First-principles data

- antifluorite disodium sulfide (space group #225), -2% (001) biaxial strain: rVV10 V/N 22.4 Å³ per atom [observed: unstrained Na2S (Fm-3m): volume 23.39 Å³/atom (diffraction)]